Simulation summary

Formula, Space group, Case, experimental value, Functional, Remark, Result
hexagonal Sr3RhN3, "P6_3/m, hexagonal", -, -, CHGNet 0.3.0 (machine-learned potential), -, average volume per atom 20 Å³ per atom
orthorhombic BiFeO3, -, "(001) surface, 10.7 Å thin film", -, LDA, not the ground state; doubtful: it includes the strain energy of another functional's geometry, E_surf 1.3 J/m2
monoclinic Y4SnTe4, "C2/m, monoclinic", -, -, SCAN+rVV10, doubtful: it includes the strain energy of another functional's geometry, heat of formation -1.5 eV/atom
triclinic HfZrTiPdNi3As4, "P1, triclinic", -, -, r²SCAN0, -, theoretical occupied-unoccupied gap 0.042 eV
PtAgCu6, P4/mmm, "neutral Ag vacancy, 32-atom cell", -, r2SCAN, -, density of states within about 0.4 eV of the Fermi energy 0.300 states/eV per atom
trigonal CsSnSbBr6, "P312, trigonal", "(11-20) surface, 3.7 Å thin film", -, vdW-DF-cx, -, theoretical energy gap 2.3 eV
tetragonal Sr2CoTcO6, "I4/m, tetragonal", "(100) surface, 10.9 Å thin film", -, r2SCAN, not the ground state, maximum site-projected spin moment 2.689 μ_B
trigonal Ga4Al4TeSe7, "P3m1, trigonal", "neutral vacancy on the Ga sublattice (V_Ga) (site 4 of 4), 48-atom supercell", -, r²SCAN+D3(BJ), -, average outward breathing displacement of the defect's nearest neighbours -0.337 angstrom; largest displacement magnitude among host-lattice atoms 1.508 angstrom
TiPd5Si, P4/mmm, "neutral Ti-on-Pd antisite (12-fold site), 28-atom cell", -, TASK, -, density of states within about 0.4 eV of the Fermi energy 0.424 states/eV per atom
Pt2Si, I4/mmm, "Bi substituting for Pt, 1 in 32", -, HSE06, -, density of states within about 0.4 eV of the Fermi energy 0.237 states/eV per atom
monoclinic GeSi12C3, "Cm, monoclinic", "B-for-C substitution (B_C) (site 1 of 3), substituted fraction x = 1/6", -, HISS+SOC, -, density of states within about 0.4 eV of the Fermi energy 0.054 states/eV per atom
monoclinic PtAu3In2, "C2/m, monoclinic", "neutral vacancy on the Au sublattice (V_Au) (12-fold site), 36-atom supercell", -, HSE06, -, density of states within about 0.4 eV of the Fermi energy 0.279 states/eV per atom
orthorhombic ScPdAg, "Cmcm, orthorhombic", "(010) surface, 13.7 Å thin film", -, vdW-DF-cx, -, E_surf 2.0 J/m2
rhombohedral CdSn3Se4, "R-3m, rhombohedral", "neutral Cu interstitial (Cu_i), vs. pure elements, 32 atoms/cell", -, PBEsol, -, E_form 0.9 eV
tetragonal Ag3In, "I4/mmm, tetragonal", -, Ag3In (Pm-3m): volume = 17.79 Å³/atom (diffraction), PET-MAD-S 1.6 (machine-learned potential), -, average volume per atom 18 Å³ per atom
tetragonal Nb2Pd, "P4/nmm, tetragonal", "vanadium-for-Nb substitution (next to 13 Nb and 1 Pd), substituted fraction x = 1/16", -, HSE06, -, density of states within about 0.4 eV of the Fermi energy 0.632 states/eV per atom